Calculated properties

## V3MnLi2O8 [R3m, no. 160], at 2 GPa, starting from the R3 structure
GGA-PBE results
calculated energy gap: 0.28 eV

## corundum-type Lu2S3, uniaxial strain ε = -2% along [11-20]
GGA-PBEsol results
direction-averaged hole mass mh (harmonic mean): 0.519 m0
E_strained − E_unstrained: 2.070 meV/atom
tension-positive uniaxial stress: -1.353 GPa

## CSiO4 [F-43m, no. 216]
r²SCAN results
mean atomic volume: 13.3 Å³ per atom

## Zr3TiPt4Si4 [Pm], +2% biaxial strain in the (001) plane, other dimensions held
PET-MAD-S 1.6 (machine-learned potential) results
E_strained − E_unstrained: 14.85 meV/atom
average in-plane stress (tensile positive): 7.166 GPa

## NiAs-type MgTe [P63/mmc, no. 194]
LDA results
energy difference ΔE with respect to the wurtzite phase: -41.58 meV/atom

## GeSi2N4 [Pm, no. 6], +1.6% (001) biaxial strain, out-of-plane dimension fixed
GGA-PBE results
mean NN distance: 1.779 angstrom
shortest Si nearest-neighbour distance: 1.737 angstrom
maximum distance from Si to its first-shell neighbors: 1.808 angstrom

## NbNaS2 [P63/mmc, no. 194], +1.5% equibiaxial strain in (10-10)
GGA-PBE results
mean atomic volume: 18.5 Å³ per atom
experiment: unstrained NbNaS2 (P63/mmc): volume = 17.81 Å³/atom (diffraction)

## ordered Mg0.25Cd0.5Hg0.25Se [Pmm2, no. 25], uniaxial strain ε = -1.5% along [010]
MACE-MPA-0 (machine-learned potential) results
mean atomic volume: 29.5 Å³ per atom

## ferroelectric LiNbO3 [R3c]
GGA-PBE results
remark: without LO-TO splitting
highest Γ-point phonon frequency: 858 cm^-1
experiment: LiNbO3 (R-3): highest zone-centre phonon = 738 cm⁻¹ (powder, Raman scattering)

## ScBN2 [P3m1, no. 156]
GGA-PBEsol results
heat of formation: -0.83 eV per atom

## L10 FeNi [P4/mmm]
LDA results
magnetic moment: 1.53 μB per atom
experiment: Fe0.5Ni0.5 (alloy, Fm-3m): saturation moment per atom = 1.65 μB (magnetisation)

## CsAlO2 [Fd-3m]
PET-OMAD-S (machine-learned potential) results
mean atomic volume: 16.7 Å³ per atom
experiment: volume = 16.60 Å³/atom (diffraction)